Simulation summary

Al2GaNP2 (P3m1), at 3 GPa / r²SCAN0 / calculated minimum direct energy gap: 1.173 eV
hafnium oxysulfide (P213) / PBE0@PBE / calculated band gap E_g: 4.77 eV
aluminum nitride, +1.2% biaxial strain in the (0001) plane / DFT (PBEsol) / V/N: 10.6 Å^3/atom [experimental value: unstrained AlN (P63mc): volume = 10.43 Å³/atom (diffraction)]
PtRu3 (Imm2), +2.25% biaxial strain in the (001) plane, other dimensions held / r2SCAN meta-GGA / density of states N(E) averaged over approximately E_F ± 0.2 eV: 1.143 states/eV per atom / average Fermi velocity: 3.761 10⁵ m/s / elastic strain energy: 31.35 meV per atom / half-trace of the in-plane stress tensor (compression negative): 15.15 GPa
potassium chloride / PBE+D3(BJ) / V/N: 30.8 Å^3/atom [experimental value: volume = 31.15 Å³/atom (diffraction)]
Nb2Ta2CN3 (I4/mmm), at 2.5 GPa / r2SCAN meta-GGA / cell length a: 4.411 angstrom / unit-cell edge length c: 8.846 angstrom / density ρ: 11.61 g/cm³ / average nearest-neighbor distance ⟨d_NN⟩: 2.186 angstrom / shortest center-to-vertex distance in the Ta coordination polyhedron: 2.205 angstrom / longest center-to-vertex distance in the Ta coordination polyhedron: 2.211 angstrom
Mn2HfSr3O9 (P4mm) / HSE06 hybrid DFT / largest local magnetic moment (spin contribution): 2.950 μ_B
InGaN2 (P-4m2) / DFT (PBE) (remark: without LO-TO splitting) / maximum zone-center phonon frequency (no LO-TO splitting): 590 cm-1
ordered AlP0.5As0.5 (Pmn21) / r2SCAN meta-GGA / calculated minimum direct energy gap: 1.734 eV
SnTiBa2O6 (P4/mmm), +2% biaxial strain in the (110) plane, other dimensions held / DFT (PBEsol) / elastic strain energy: 11.48 meV per atom / half-trace of the in-plane stress tensor (compression negative): 6.968 GPa
iron(II) chloride (C2/m), on the lattice of MnCl2 / DFT-LDA (remark: doubtful) / density of states N(E) averaged over approximately E_F ± 0.4 eV: 1.198 states/eV per atom
MgZrO3 (P4mm) / DFT (PBE) / average electron effective mass: 0.46 mₑ
V2NbHfO8 (C2/m), +1.2% biaxial strain in the (100) plane / RPBE / largest local magnetic moment (spin contribution): 1.466 μ_B
iridium, at 4 GPa / MEAM (force field) / V/N: 14.0 Å^3/atom [experimental value: Ir (Fm-3m) at ambient pressure: volume = 14.15 Å³/atom (diffraction)]
BiSbSe3 (Cc) / PET-OMAD-S (machine-learned potential) (remark: doubtful: it relaxed to a cell whose proportions differ from the given one's by over 8%) / V/N: 26.8 Å^3/atom
Ti6Hf2CN3 (C2/m) / PET-MAD-S 1.6 (machine-learned potential) / lowest zone-center optical phonon frequency (negative if imaginary): 55.24 cm-1
CuSrSb (P63/mmc), +2% uniaxial strain along [0001] / DFT (PBE) / V/N: 27.0 Å^3/atom
AlInCdO4 (R3m) / DFT (PBE) / Debye temperature derived from elastic moduli: 371.6 K
Mg3Al5 (P2/m) / optB88-vdW (remark: doubtful) / density of states N(E) averaged over approximately E_F ± 0.2 eV: 0.383 states/eV per atom
ordered Si0.5Ge0.5 (P3m1) / r²SCAN+rVV10 / calculated band gap E_g: 0.62 eV [experimental value: Si0.5Ge0.5 (alloy, amorphous): optical gap = 1.45 eV (film, hydrogenated a-Si,Ge:H, about 50 at.% Ge, glow discharge, Tauc plot)]
Cu2HgCa3O6 (P2/m) / r2SCAN meta-GGA / V/N: 12.7 Å^3/atom
thallium(I) fluoride (Pm-3m) / WC / V/N: 18.1 Å^3/atom [experimental value: TlF (Pma2): volume = 21.63 Å³/atom (diffraction)]
RuNb (R-3m) / r2SCAN meta-GGA / E_form: 0.05 eV/atom
Y2Si2O5Se2 (I4/mmm), at 4 GPa / optB88-vdW / V/N: 14.0 Å^3/atom